ilmenite-type MgGeO$_3$, -1% [0001] uniaxial strain by r2SCAN+D3(BJ) -> static ε$_r$ 9.9; vs experimental value: unstrained MgGeO3 (Pbca): static permittivity 6.8 (polycrystal, microwave dielectric measurement)
Al$_2$GaSb$_3$ (R3) by r2SCAN (remark: doubtful) -> static ε$_r$ 12.6
brookite (TiO$_2$) by r2SCAN -> static ε$_r$ 61.5; vs experimental value: static permittivity 80 (brookite, natural mineral sample)
CdSiN$_2$ (I-42d) by SOGGA -> static ε$_r$ 11.1
NaLiCdSiS$_2$Se$_2$ (P1) by r2SCAN -> static ε$_r$ 7.6
BiTeF (P6$_3$mc) by PBEsol -> static ε$_r$ 32.0
BeZn$_2$SeTe$_2$ (Imm2) by PBEsol -> static ε$_r$ 10.5
RbKNa$_4$H$_6$ (C2/m) by PBEsol -> static ε$_r$ 11.9
ordered K$_{0.5}$Na$_{0.5}$NbO$_3$ (Pm), -2.25% biaxial strain in (001), no Poisson relaxation by PBEsol -> static ε$_r$ 58.1; vs experimental value: K0.5Na0.5NbO3 (alloy, Amm2): static permittivity 412 (single crystal, flux grown)
Bi$_3$O$_4$Cl (P4/mmm), at the lattice parameters of Bi$_3$O$_4$Br by r2SCAN -> static ε$_r$ 50.5
ordered Mg$_{0.6}$Zn$_{0.4}$Se$_{0.4}$Te$_{0.6}$ (R3m) by r2SCAN -> static ε$_r$ 8.7
NaICl$_6$ (R-3) by PBEsol -> static ε$_r$ 8.8
2H-SiC (P63mc), +2.4% biaxial strain in the (11-20) plane by r2SCAN -> static ε$_r$ 10.2; vs experimental value: unstrained SiC (phase not stated): static permittivity 9.66 (single crystal, 300 K)
Sr4As2ClBr (P2/m), -1% biaxial strain in the (100) plane by r2SCAN -> static ε$_r$ 12.3
Sr2OPo (P4/nmm) by GAM -> static ε$_r$ 15.4
AgCd$_2$InS$_4$ (I-42m), biaxially strained by -4.5% in the (001) plane by r2SCAN (remark: doubtful) -> static ε$_r$ 9.3